orthorhombic FeB4O7 (Cmcm) by r2SCAN+rVV10 => largest spin moment on one atom 3.508 μB
B2 ScCo by SCAN+rVV10 (remark: doubtful: the moment doesn't fit the electron count, so bands are partly filled on this k-mesh) => largest spin moment on one atom 1.100 μB
orthorhombic VSnO4 (Cmmm) by r2SCAN+rVV10 => largest spin moment on one atom 0.879 μB
monoclinic ferric arsenate (C2) by SCAN+rVV10 => largest spin moment on one atom 4.056 μB [experiment: FeAsO4 (P21/c): ordered moment 4.01 μB (for Fe, 4.2 K, time-of-flight neutron powder diffraction)]
K4IrO4 (C2/m), F substituting for O, 1 in 16 by DFT (r2SCAN) => largest spin moment on one atom 1.359 μB
MnSe (P63mc) by r2SCAN+SOC (remark: not the ground state) => largest spin moment on one atom 4.499 μB, largest orbital moment on one atom, in size 0.004 μB
rhombohedral neptunyl fluoride (R-3m), nanosheet, 2L by r2SCAN+D3(BJ) => largest spin moment on one atom 0.750 μB
orthorhombic tantalum pentoxide (Cmmm), ruthenium incorporated on the tantalum sublattice (Ru_Ta), 1 out of 8 by r2SCANh (remark: doubtful: differences from other cells or methods may come from unequal k-meshes, smearings or other settings) => largest spin moment on one atom 1.687 μB
GeGaSbSe, gold incorporated on the germanium sublattice (Au_Ge) in a sheet, 1 out of 9 by HSE12s => largest spin moment on one atom 0.164 μB
trigonal Li2ReI6 (P-31m) by DFT (PBEsol) (remark: not the ground state) => largest spin moment on one atom 2.506 μB
triclinic HPb2PF10 (P-1), antimony incorporated on the lead sublattice (Sb_Pb), 1 out of 4 by hybrid DFT (HSE06) (remark: doubtful: differences from other cells or methods may come from unequal k-meshes, smearings or other settings) => largest spin moment on one atom 0.200 μB
tetragonal YbMnSb2 (P4/nmm) by DFT (PBEsol) (remark: 4f levels left out) => largest spin moment on one atom 3.255 μB [experiment: YbMnSb2 (orthorhombic Pnma): ordered moment 3.17 μB (single crystal, for Mn, single-crystal neutron diffraction)]
hexagonal Y3CoAlS7 (P6_3) by vdW-DF-cx+U => largest spin moment on one atom 2.360 μB
orthorhombic La2CoO4, phosphorus incorporated on the oxygen sublattice (P_O) (6-fold site), 1 out of 16 by HSE03 => largest spin moment on one atom 2.606 μB
tetragonal RbNbAsO5Cl (P4/nmm), neutral chlorine vacancy defect (v_Cl), supercell of 36 atoms by DFT (r2SCAN) (remark: doubtful) => largest spin moment on one atom 0.386 μB
rhombohedral WV3SeTe7 (R3m), neutral vanadium vacancy defect (Va_V) (site 2 of 3), supercell of 36 atoms by r2SCAN+rVV10 => largest spin moment on one atom 1.272 μB
cubic barium iron niobate (Fm-3m) by SCAN (remark: not the ground state) => largest spin moment on one atom 4.094 μB
FeGaAl (I4mm), (100) surface, 12.1 Å film by hybrid DFT (HSE06) => largest spin moment on one atom 3.134 μB
IrF4 (Fdd2), (010) surface, 14.3 Å film by DFT (PBEsol) => largest spin moment on one atom 1.323 μB
monoclinic terbium tantalate (C2/c) by HISS => largest spin moment on one atom 5.911 μB [experiment: ordered moment 7.5 μB (monoclinic fergusonite (M), for Tb, 1.5 K, powder neutron diffraction)]
RbKMnF6 (F-43m), (110) surface, 11.8 Å film by DFT (PBEsol) => largest spin moment on one atom 2.487 μB
rhombohedral Rb2MnHgCl6 (R-3) by DFT (r2SCAN) (remark: not the ground state) => largest spin moment on one atom 4.517 μB
orthorhombic K2AuCoO4 (Amm2), (0 1 0) slab, 8.8-Å-thick slab by r2SCAN+rVV10 => largest spin moment on one atom 1.621 μB
orthorhombic neodymium tritelluride (Cmcm) by HSE06+D3(BJ) => largest spin moment on one atom 2.863 μB
tetragonal KNaEuNbO5 (P4/nmm) by GAM => largest spin moment on one atom 6.277 μB
Na2Li2IrO4 (C2/m), (001) surface, 18.0 Å film by r2SCAN+rVV10 => largest spin moment on one atom 0.542 μB
tetragonal gadolinium ditelluride (P4/nmm), (1 0 0) slab, 8.8-Å-thick slab by hybrid DFT (HSE06) => largest spin moment on one atom 7.082 μB
orthorhombic barium vanadium sulfide, (1 1 0) slab, 23.0-Å-thick slab by HISS => largest spin moment on one atom 1.157 μB
monoclinic silver nickelate (C2/m), (1 0 0) slab, 15.6-Å-thick slab by r2SCAN+rVV10 => largest spin moment on one atom 0.828 μB
tetragonal CrTi2ZrN4 (P4/mmm), neutral nitrogen vacancy defect (v_N) (next to 4 Ti and 2 Zr), supercell of 32 atoms by HSE12s => largest spin moment on one atom 2.970 μB
triclinic PbFe2P4O14 (P-1) by optB88-vdW (remark: not the ground state) => largest spin moment on one atom 4.075 μB
rhombohedral Ag3CuF8 (R-3m) by SCAN+rVV10 => largest spin moment on one atom 1.090 μB